compound, space group, functional, V/N [A^3/atom], measured
orthorhombic MgO₃V, Cmcm, r2SCAN, 13.9, MgO3V (Cmmm): volume = 13.88 Å³/atom (diffraction)